Calculated properties

LaCoSn6 in P4/mmm was studied in r²SCAN, where its volume per atom equals 26.3 A^3/atom. NbRh3 in P63/mmc was studied in r²SCAN, where its volume per atom equals 14.5 A^3/atom. Measurements on NbRh3 (Pm-3m) find a volume of 14.34 Å³/atom (diffraction). O5Sb2 in Cmmm, No. 65 was studied in PBEsol, where its volume per atom equals 13.9 A^3/atom. In experiments on O5Sb2 (C2/c), the volume is 11.37 Å³/atom (diffraction). YMnGe2 in Cmcm was studied in PBEsol (remark: not the ground state), where its volume per atom equals 18.4 A^3/atom. Within PBEsol, PbTaNbV2O11 in R3m is found to have a volume per atom of 15.1 A^3/atom. Cd2S3Se2Zn3 in R3m, No. 160 (+1.6% uniaxial strain parallel to [0001]) was studied in PBEsol, where its volume per atom equals 22.8 A^3/atom. Mo3S8Zr in Imm2, No. 44 was studied in rev-vdW-DF2, where its volume per atom equals 18.7 A^3/atom. Within PET-OMat-S (machine-learned potential), Al2Au3GaHf3Zn3 in P-1, No. 2 is found to have a volume per atom of 17.4 A^3/atom. Within HSE06+D3, C6H18SSi2 in C2/c, No. 15 (8 GPa) is found to have a volume per atom of 7.1 A^3/atom. Experiment gives C6H18SSi2 (C2/c) at ambient pressure a volume of 10.43 Å³/atom (100 K, diffraction). Within PBEsol, Al3GaIn6P10 in Pm, No. 6 (-3% (100) biaxial strain) is found to have a volume per atom of 22.4 A^3/atom. Within HISS, Ta2Si in I4/mcm (+0.8% uniaxial strain along [100]) is found to have a volume per atom of 15.9 A^3/atom. BaNiO2 in Cmcm (+2.4% biaxial strain in the (100) plane) was studied in PBEsol, where its volume per atom equals 15.8 A^3/atom. Experimentally, unstrained BaNiO2 (Cmcm) has a volume of 15.66 Å³/atom (diffraction). TiNbSb in P4/nmm was studied in HSE06, where its volume per atom equals 18.3 A^3/atom. Within rev-vdW-DF2, orthorhombic HgO is found to have a volume per atom of 16.7 A^3/atom. Measurements on it find a volume of 16.07 Å³/atom (diffraction). Within PET-MAD-S 1.6 (machine-learned potential), φ-AgIn2 in I4/mcm, No. 140 (+0.75% uniaxial strain parallel to [001]) is found to have a volume per atom of 22.6 A^3/atom. As measured, unstrained AgIn2 (I4/mcm) has a volume of 22.17 Å³/atom (diffraction). CuLa2O6Pd in R-3, No. 148 was studied in PBEsol, where its volume per atom equals 12.0 A^3/atom. Pd3Pt2Si4 in P3m1, No. 156 was studied in PBEsol, where its volume per atom equals 15.8 A^3/atom. Within PBEsol, NaBa2O6I in Fm-3m is found to have a volume per atom of 14.3 A^3/atom. Within PBEsol, Al3Ni3Ru2Si2 in Amm2, No. 38 is found to have a volume per atom of 12.0 A^3/atom. Cl5Sb in P63/mmc, No. 194 (1 GPa) was studied in rev-vdW-DF2, where its volume per atom equals 29.1 A^3/atom. In experiments on Cl5Sb (P63/mmc) at ambient pressure, the volume is 31.50 Å³/atom (diffraction). Within r2SCAN+rVV10, AsB2GaN2 in Fmm2, No. 42 is found to have a volume per atom of 12.3 A^3/atom. Cu4Ti3 in I4/mmm, No. 139 (-1.2% (001) biaxial strain) was studied in PET-OMat-S (machine-learned potential), where its volume per atom equals 13.8 A^3/atom. Measurements on unstrained Cu4Ti3 (I4/mmm) find a volume of 13.86 Å³/atom (diffraction). Br6CaSr2 in C2/m, No. 12 (-0.75% uniaxial strain parallel to [001]) was studied in rev-vdW-DF2, where its volume per atom equals 33.8 A^3/atom. Ta2NiMo6 in C2/m was studied in PBEsol, where its volume per atom equals 15.4 A^3/atom.